First-principles data

We ran HISS on O4 Sc1 Ta1 (Cmmm, #65) and found that its theoretical band gap is 5.1 eV.
We ran r2SCAN on Mo4 Ti1 Zr1 (F-43m, #216) (remark: without LO-TO splitting) and found that its highest-frequency Γ mode without LO–TO splitting is 340 cm^-1.
We ran LDA on CsCl-type LiPd (Pm-3m) (+3% biaxial strain in the (111) plane) (remark: without LO-TO splitting) and found that its highest-frequency Γ mode without LO–TO splitting is 432 cm^-1.
When Cs1 F6 Ge2 Rb1 (Pm, #6) is calculated with r2SCAN (remark: doubtful), the directionally averaged hole effective mass (harmonic mean) is 1.656 mₑ.
When Au6 In1 (P4/mmm, #123) is calculated with PBEsol, the elastic stiffness coefficient c33 is 151.2 GPa, the elastic stiffness coefficient c44 is 27.64 GPa, the Hill-averaged Poisson ratio is 0.413, the v_L (polycrystal) is 3.215 km/s, the transverse acoustic velocity v_T in polycrystalline form is 1.240 km/s and the Debye characteristic temperature from elastic data is 157.3 K.
We ran LDA+U on Ga1 O4 V1 (Cmcm, #63) and found that its theoretical band gap is 3.2 eV.
When AgCuAl2 (P63mc) is calculated with PBEsol, the N(E) within ~0.2 eV of E_F is 0.238 states/eV per atom.
We ran mBEEF on Sr4Ir4AlSnSi2 (I4mm) and found that its atomic volume is 25 Å³ per atom.
When Ge2 Ni1 Pt1 Zr2 (P-4m2, #115) (in the unit cell of Ti2PtNiGe2) is calculated with PBEsol+DMFT, the largest persistent d-electron local moment in the paramagnet is 0.000 μ_B and the largest instantaneous d-shell moment m_inst is 1.013 μ_B.
We ran HSE06 on Ni2 Pd2 W1 (Cm, #8) and found that its v_L (polycrystal) is 5.165 km/s, its transverse acoustic velocity v_T in polycrystalline form is 2.551 km/s and its Debye characteristic temperature from elastic data is 361.7 K.
When Mg1 Pb2 Se4 Sn1 (P2/m, #10) (under uniaxial strain of +1.5% in the [010] direction) is calculated with CHGNet 0.3.0 (machine-learned potential), the atomic volume is 27 Å³ per atom.
We ran r2SCAN+D4 on Cs1 La1 O2 (P6_3/mmc, #194) and found that its atomic volume is 21 Å³ per atom.
We ran MS2 on Ge1 Si1 (P6_3/mmc, #194) and found that its N(E) within ~0.2 eV of E_F is 0.330 states/eV per atom, its average electron speed at the Fermi level is 12.00 10⁵ m/s and its energy relative to zinc blende is 414.9 meV/atom.
When Al1 As4 Ga5 P2 (R3, #146) (under uniaxial strain of +2.4% in the [1-100] direction) is calculated with SevenNet-0 (machine-learned potential), the atomic volume is 23 Å³ per atom.
When Ge1 O4 Ti1 (Cc, #9) ((100) in-plane biaxial strain of +2%, no out-of-plane cell relaxation) is calculated with PBEsol+DMFT, the largest persistent d-electron local moment in the paramagnet is 0.000 μ_B and the largest instantaneous d-shell moment m_inst is 1.202 μ_B.
In experiments on Li (Im-3m), the plasma energy is 6.4 eV (Drude fit to optical data). We ran OFR2 on Li (Im-3m) and found that its N(E) within ~0.2 eV of E_F is 0.470 states/eV per atom, its average electron speed at the Fermi level is 8.507 10⁵ m/s, its Drude ħω_p (rms average over x, y and z) is 6.832 eV and its bulk resistivity × MFP, directional mean is 9.248 10⁻¹⁶ Ω m².